EAM (force field) gives PdNi6Al (P4/mmm) (biaxial ε∥ = +0.8%, (001) plane) an energy relative to the unstrained cell of 0.630 meV/atom and a mean in-plane stress, positive in tension of 1.032 GPa.
PET-OMat-S+D3(BJ) (machine-learned potential) predicts that beta-trisilicon tetranitride (starting from the P63/m structure) has an energy relative to the P31c structure of 1.03 meV/atom.
HSE06@PBE predicts that InGaAl2O6 (R3) (biaxial ε∥ = -1.2%, (0001) plane) has a calculated smallest direct gap of 4.925 eV.
SevenNet-l3i5 (machine-learned potential) gives Cs2AuInBr6 (Fm-3m) (at 1.5 GPa) a volume of 33.3 Å³/atom.
DFT-PBE predicts that MgFeCr4O8 (Imm2) (-1.5% [100] uniaxial strain) has a net moment of 0.29 μB/atom.
PBE+D3(BJ) gives CdZnAsBr (R3m) (on the lattice of CdZnAsI) a calculated band gap of 0.00 eV.
DFT-PBE predicts that GaAlP2 (R3m) (+3.6% biaxial strain in the (0001) plane) has an energy relative to the unstrained cell of 29.18 meV/atom and a mean in-plane stress, positive in tension of 5.790 GPa.
PBE+D2 predicts that InGaAlAs3 (P3m1) has a calculated band gap of 0.27 eV.
DFT-r2SCAN gives Pb2SnCrS6 (Amm2) (remark: doubtful: it includes the strain energy of another functional's geometry) an energy of formation of -0.42 eV/atom.
GW (G0W0@PBE) gives aluminium thiophosphate (AlPS4) (I222) (biaxial ε∥ = +2.4%, (001) plane) a calculated smallest direct gap of 4.426 eV.
PET-OMat-S (machine-learned potential) gives Sm2AuAgSb4 (P-4m2) (remark: not the ground state) an energy of formation of -0.68 eV/atom.
r2SCAN+rVV10 predicts that MgMnTe2 (P-4m2) has a volume of 32.1 Å³/atom.
rev-vdW-DF2 predicts that ZrMoSe3Te (P3m1) has a density of states within about 0.2 eV of the Fermi level of 0.500 states/eV per atom.
PBE+U predicts that SrMgCr4O8 (Imm2) has a largest spin moment on one atom of 2.970 μB.
PET-MAD-S 1.6 (machine-learned potential) predicts that BaIrAgIn2 (I4mm) has a volume of 25.1 Å³/atom.
DFT-PBEsol predicts that TiSi3O8 (Cmmm) has a lattice constant a of 6.026 Å, a lattice constant b of 6.122 Å, a lattice constant c of 5.519 Å, a density of 4.243 g/cm³ and a mean distance to the nearest neighbour of 1.794 Å.
As measured, InCuSe (F-43m) has a volume of 16.16 Å³/atom (diffraction). rVV10 gives InCuSe (Pma2) a volume of 24.8 Å³/atom.
DFT-r2SCAN gives GaAl4P5 (Imm2) (+0.5% [010] uniaxial strain) (remark: doubtful) a mean electron mass of 0.34 m_e.
As measured, unstrained Ba3SrNb2O9 (P63/mmc) has a volume of 16.33 Å³/atom (diffraction). DFT-r2SCAN gives Ba3SrNb2O9 (P63/mmc) (biaxial ε∥ = -1.5%, (0001) plane) a volume of 16.4 Å³/atom.
SevenNet-0 (machine-learned potential) gives titanium orthosilicate (TiSiO4) (P2) (remark: without LO-TO splitting) a top optical phonon of 1128 cm-1.
Experiment gives KNbO3 (orthorhombic perovskite, Amm2) a formation enthalpy of -1336 kJ/mol (powder, 298 K, oxide melt solution calorimetry with thermochemical cycle). DFT-PBEsol gives KNbO3 (Pm-3m) (remark: doubtful: it includes the strain energy of another functional's geometry) an energy of formation of -2.59 eV/atom.
DFT (LDA) gives Sn5S3Se7 (P3m1) (biaxial ε∥ = -1.5%, (0001) plane) an energy relative to the unstrained cell of 4.412 meV/atom and a mean in-plane stress, positive in tension of -2.058 GPa.
RPBE gives AgNi3In2 (P-6m2) an energy of formation of -0.04 eV/atom.
DFT-PBEsol gives CrPtO2 (C2/m) (+2% biaxial strain in the (010) plane) a volume of 11.0 Å³/atom.